{"compound": "rhombohedral AgBiSe2", "space_group": "R-3m", "system": "+1.2% biaxial strain in the (11-20) plane", "lab value": "unstrained AgBiSe2 (P-3m1): density 7.95 g/cm³ (300 K, X-ray density); unstrained AgBiSe2 (R-3m): a = 4.165, c = 19.793 Å (diffraction)", "method": "GGA-PBE", "c [Å]": 20.10, "ρ [g/cm^3]": 7.706, "mean distance to the closest neighbouring atom [Å]": 2.909, "minimum distance from Bi to its nearest neighbors [Å]": 2.989, "longest Bi–neighbour distance in the first coordination sphere [Å]": 3.000, "out-of-plane strain normal to (11-20) [%]": -1.138}
{"compound": "Fe6CoPt", "space_group": "P4/mmm", "system": "(100) in-plane biaxial strain of +0.8%", "method": "GGA-PBEsol", "c [Å]": 5.804, "ρ [g/cm^3]": 10.29, "mean distance to the closest neighbouring atom [Å]": 2.456, "minimum distance from Pt to its nearest neighbors [Å]": 2.528, "longest Pt–neighbour distance in the first coordination sphere [Å]": 2.546, "out-of-plane strain normal to (100) [%]": -0.649}
{"compound": "Zr2Nb3C2N3", "space_group": "R3m", "system": "(11-20) in-plane biaxial strain of +2%", "method": "r²SCAN", "c [Å]": 39.77, "ρ [g/cm^3]": 7.387, "mean distance to the closest neighbouring atom [Å]": 2.242, "minimum distance from Nb to its nearest neighbors [Å]": 2.201, "longest Nb–neighbour distance in the first coordination sphere [Å]": 2.380, "out-of-plane strain normal to (11-20) [%]": -1.210}
{"compound": "MnFeCo", "space_group": "I4mm", "system": "+1% uniaxial strain along [100]", "method": "GGA-PBEsol", "remark": "doubtful", "c [Å]": 8.501}
{"compound": "Li2GeWO6", "space_group": "R-3", "system": "(10-10) in-plane biaxial strain of +2.4%", "method": "GGA-PBE", "c [Å]": 13.55, "ρ [g/cm^3]": 5.993, "mean distance to the closest neighbouring atom [Å]": 1.940, "minimum distance from O to its nearest neighbors [Å]": 1.903, "longest O–neighbour distance in the first coordination sphere [Å]": 2.033, "out-of-plane strain normal to (10-10) [%]": -1.351}
{"compound": "Ni3ISn2N", "space_group": "R3m", "system": "uniaxial strain ε = -1% along [1-100]", "method": "GGA-PBEsol", "c [Å]": 12.36, "ρ [g/cm^3]": 7.748, "mean distance to the closest neighbouring atom [Å]": 2.096, "minimum distance from Sn to its nearest neighbors [Å]": 2.258, "longest Sn–neighbour distance in the first coordination sphere [Å]": 2.723, "average lateral strain [%]": 0.341}
{"compound": "WCrTe4", "space_group": "P-6m2", "system": "(0001) in-plane biaxial strain of -2.4%", "method": "rev-vdW-DF2", "remark": "doubtful: the cells may be in different spin or electronic states, so their differences needn't come from the stated change", "c [Å]": 13.95, "ρ [g/cm^3]": 8.400, "mean distance to the closest neighbouring atom [Å]": 2.684, "minimum distance from W to its nearest neighbors [Å]": 2.732, "longest W–neighbour distance in the first coordination sphere [Å]": 2.732, "out-of-plane strain normal to (0001) [%]": 1.075}
{"compound": "ordered In0.5Ga0.5Sb", "space_group": "P3m1", "system": "(10-10) in-plane biaxial strain of -3.6%", "method": "GGA-PBEsol", "c [Å]": 7.090, "ρ [g/cm^3]": 5.884, "mean distance to the closest neighbouring atom [Å]": 2.653, "minimum distance from Sb to its nearest neighbors [Å]": 2.607, "longest Sb–neighbour distance in the first coordination sphere [Å]": 2.763, "out-of-plane strain normal to (10-10) [%]": 2.954}
{"compound": "HfMoN2", "space_group": "P-3m1", "system": "(10-10) in-plane biaxial strain of -1.6%", "method": "GGA-PBE", "c [Å]": 5.714, "ρ [g/cm^3]": 11.62, "mean distance to the closest neighbouring atom [Å]": 2.213, "minimum distance from Mo to its nearest neighbors [Å]": 2.201, "longest Mo–neighbour distance in the first coordination sphere [Å]": 2.205, "out-of-plane strain normal to (10-10) [%]": 1.175}
{"compound": "YZnGaO4", "space_group": "R3m", "system": "+0.8% biaxial strain in the (10-10) plane", "method": "GGA-PBEsol", "c [Å]": 25.23, "ρ [g/cm^3]": 5.543, "mean distance to the closest neighbouring atom [Å]": 1.988, "minimum distance from Zn to its nearest neighbors [Å]": 1.969, "longest Zn–neighbour distance in the first coordination sphere [Å]": 2.043, "out-of-plane strain normal to (10-10) [%]": -0.821}
{"compound": "Pb2HfRuO6", "space_group": "I4/m", "system": "(110) in-plane biaxial strain of +2.4%", "method": "GGA-PBEsol", "c [Å]": 8.266, "ρ [g/cm^3]": 9.873, "mean distance to the closest neighbouring atom [Å]": 2.123, "minimum distance from Hf to its nearest neighbors [Å]": 2.031, "longest Hf–neighbour distance in the first coordination sphere [Å]": 2.108, "out-of-plane strain normal to (110) [%]": -1.436}
{"compound": "NaInF4", "space_group": "R-3m", "method": "GGA-PBEsol", "remark": "doubtful", "c [Å]": 18.23}